C12H20Cl8N2Ni3O2 (P-1): calculated and measured properties

Volume. Calculations give 11.64 Å³/atom with r2SCAN+rVV10. In the lab it is 12.25 Å³/atom (diffraction).